{"formula": "indium(I) iodide", "case": "sheet, uniaxial strain of +1% in the sheet plane, transverse to the shortest primitive vector, no Poisson relaxation", "xc": "PBE", "ionization potential [eV]": 4.91}
{"formula": "orthorhombic platinum silicide", "case": "under uniaxial strain of +1.6% in the [001] direction, other dimensions fixed", "xc": "PET-OMAD-S (machine-learned potential)", "strain energy E_s [meV atom⁻¹]": 3.403, "uniaxial tensile stress (negative in compression) [GPa]": 4.476}
{"formula": "Ba₃O₉SnTi₂", "sg": "Cm", "case": "using the Pb₃Ti₂SnO₉ cell parameters", "xc": "HSEsol", "calculated lowest direct band-gap energy E_dir [eV]": 4.194}
{"formula": "AlLa₂O₆Ru", "sg": "P4/mmm", "case": "9 GPa", "xc": "rev-vdW-DF2", "electronic DOS in a window of about ±0.2 eV centered on the Fermi energy [states/eV per atom]": 0.346, "maximum spin magnetic moment on a single atom [μ_B]": 0.001}
{"formula": "Co₂Ni₂PdPt₃", "sg": "P4mm", "xc": "EAM (force field)", "Hill shear modulus [GPa]": 60.82, "isotropic Young's modulus in the Voigt–Reuss–Hill (VRH) scheme [GPa]": 166.3, "elastic constant C11 [GPa]": 305.8, "elastic constant C12 [GPa]": 143.1, "elastic constant C13 [GPa]": 188.0, "elastic constant C33 [GPa]": 236.0}
{"formula": "Na2TaNbAs4", "sg": "C2/m", "xc": "PBE", "V/N [Å^3/atom]": 21.0}
{"formula": "Fe₃Li₃Se₄", "sg": "Cm", "xc": "SevenNet-l3i5 (machine-learned potential)", "remark": "doubtful: it relaxed to a cell whose proportions differ from the given one's by over 8%", "V/N [Å^3/atom]": 19.4}
{"formula": "CdHg₃Te₄", "sg": "P-4m2", "xc": "Stillinger-Weber (force field)", "lowest q = 0 optical phonon frequency ν_opt (minus sign if imaginary) [1/cm]": 37.24}
{"formula": "Ta2Ga3", "sg": "P4/m", "xc": "PET-OMat-S (machine-learned potential)", "formation energy per atom [eV atom⁻¹]": -0.14}
{"formula": "bct Si", "sg": "I4/mmm", "lab value": "Si (diamond, Fd-3m): bulk modulus 98.8 GPa", "xc": "PET-OMAD-S (machine-learned potential)", "bulk modulus B_0 [GPa]": 83}
{"formula": "Ca₄SeTe₃", "sg": "Pm-3m", "xc": "SevenNet-l3i5 (machine-learned potential)", "V/N [Å^3/atom]": 31.2}
{"formula": "kappa-alumina", "case": "-2% isotropic strain within the (001) plane", "lab value": "unstrained Al2O3 (Pna21): volume 9.03 Å³/atom (diffraction)", "xc": "r2SCAN+D3(BJ)-ATM", "V/N [Å^3/atom]": 8.7}
{"formula": "Hf3TiN4", "sg": "Pm-3m", "case": "-1.5% biaxial strain in the (001) plane", "xc": "PBE", "electronic DOS in a window of about ±0.2 eV centered on the Fermi energy [states/eV per atom]": 0.381, "strain energy E_s [meV atom⁻¹]": 10.99, "mean biaxial stress (tension positive) [GPa]": -10.40}
{"formula": "Al₂BaO₆Sn", "sg": "P4/mmm", "case": "1.5 GPa", "xc": "r2SCAN", "remark": "doubtful", "electronic DOS in a window of about ±0.2 eV centered on the Fermi energy [states/eV per atom]": 0.064}
{"formula": "MoN₄NbTaW", "sg": "Pmm2", "xc": "PBE", "electronic DOS in a window of about ±0.2 eV centered on the Fermi energy [states/eV per atom]": 0.404}
{"formula": "FeMnP₂Se₆", "case": "sheet, using the MnFeP₂S₆ cell parameters", "xc": "optB86b-vdW", "electron affinity (EA) [eV]": 4.12}
{"formula": "Ga₄Na₄SSe₇", "sg": "P3m1", "xc": "PBE+D3(BJ)", "V/N [Å^3/atom]": 25.4}
{"formula": "sodium octafluoroprotactinate(V)", "sg": "I4/mmm", "lab value": "volume 13.79 Å³/atom (diffraction)", "xc": "r2SCAN", "V/N [Å^3/atom]": 13.3}
{"formula": "A15 Nb₃Pt", "case": "under uniaxial strain of +2% in the [110] direction, other dimensions fixed", "xc": "PBEsol", "electronic DOS in a window of about ±0.2 eV centered on the Fermi energy [states/eV per atom]": 1.232, "strain energy E_s [meV atom⁻¹]": 6.285, "uniaxial tensile stress (negative in compression) [GPa]": 6.404}
{"formula": "NbO₈Rb₃", "sg": "I-42m", "xc": "r2SCAN", "m_e* [mₑ]": 2.48}
{"formula": "MgCd2ZnS4", "sg": "Cm", "case": "on the lattice of MgCd2ZnSe4", "xc": "HSE06@PBE", "calculated band gap [eV]": 2.20}
{"formula": "GeO₈SiSn₂", "sg": "Cmmm", "case": "+2.4% uniaxial strain parallel to [001]", "xc": "PBEsol", "longest Ge bond length in the first coordination shell [Å]": 1.991, "strain averaged over the two transverse directions [%]": -0.784}
{"formula": "rhenium", "sg": "P6₃/mmc", "case": "+3% uniaxial strain parallel to [0001]", "xc": "PBEsol", "electronic DOS in a window of about ±0.2 eV centered on the Fermi energy [states/eV per atom]": 0.680, "mean Fermi velocity ⟨v_F⟩ [10⁵ m/s]": 5.806, "strain energy E_s [meV atom⁻¹]": 23.22, "uniaxial tensile stress (negative in compression) [GPa]": 17.16}
{"formula": "MgO₆Sn₂Zn", "sg": "R3", "xc": "PBEsol", "bulk modulus B_0 [GPa]": 157}